Compound	Space group	System	Functional	Result	measured
MnS₂	P3̄m1	2D slab, 3 monolayers	HSE03	maximum site-projected spin moment 3.437 μB	-
Mo₂NiAl₉	P1	neutral point defect Mo(Al) (site 5 of 5), periodic cell with 36 atoms	r²SCAN	mean outward NN displacement Δr around the defect -0.005 Å; max. displacement of host atoms 0.128 Å	-
BeO	P6₃/m	neutral point defect V(O), beryllium-rich, 36 atoms/cell	GGA-PBEsol	E_form 1.76 eV	-
Mo₂S₃Se	Pmc2₁	2D slab, 4 monolayers	HSE06+D3	theoretical VBM–CBM gap 0.91 eV	Mo2S3Se (alloy, P63/mmc): optical gap = 1.79 eV (1 layer, photoluminescence)